compound	symmetry	system	functional	remark	magnetic moment per atom [μ_B/atom]	measured
GdScO3	Pnma	+3% uniaxial strain along [100], other dimensions held	r2SCAN meta-GGA	-	1.40	-
MnCo7	No. 225	-	WC	-	1.70	-
magnetite (Fe3O4)	-	at 10 GPa	HSE06 hybrid DFT	doubtful: the run may have ended in a false, metastable or unconverged electronic or spin state	2.00	Fe3O4 (cubic inverse spinel, Fd-3m) at ambient pressure: saturation moment per atom = 0.5814 μB
TiCrN2	No. 12	-	GGA-PBEsol	-	0.51	-
L12 MnNi3	Pm-3m	+2% uniaxial strain along [110], other dimensions held	MVS	-	1.41	unstrained MnNi3 (Cu3Au type, Pm-3m): saturation moment per atom = 1.1 μB (0 K, ordered)
NiTaO4	No. 22	on the lattice of FeTaO4	N12	-	0.00	-
MnPt2Ni2	No. 12	-	r2SCAN meta-GGA	not the ground state	1.24	-
Ba3FeBi2O9	P-3m1	-	r2SCAN+rVV10	-	0.30	-
BiFeO3	No. 6	-	HSE06 hybrid DFT	not the ground state	1.00	BiFeO3 (perovskite): saturation moment per atom = 0.01 μB (in a saturating field, 5 K, weak ferromagnetism of canted antiferromagnet, epitaxial film, SQUID magnetometry)
YMn2Sn2	No. 139	-	r2SCAN meta-GGA	not the ground state	1.57	-
LiFeBr4	No. 82	-	GGA-PBEsol	-	0.83	-
V3S4Se2	P3m1	-	rVV10	-	0.24	-
MgVI4	No. 166	+1.2% uniaxial strain along [11-20]	r2SCAN+rVV10	-	0.50	-
Cu2SiO4	No. 122	-	PBEsol+SOC	-	0.18	-
TiRhCoNi	No. 47	-	r2SCAN meta-GGA	-	0.41	-
Mn2CSb	No. 194	on the lattice of Nb2CSb	HSE06 hybrid DFT	-	1.99	-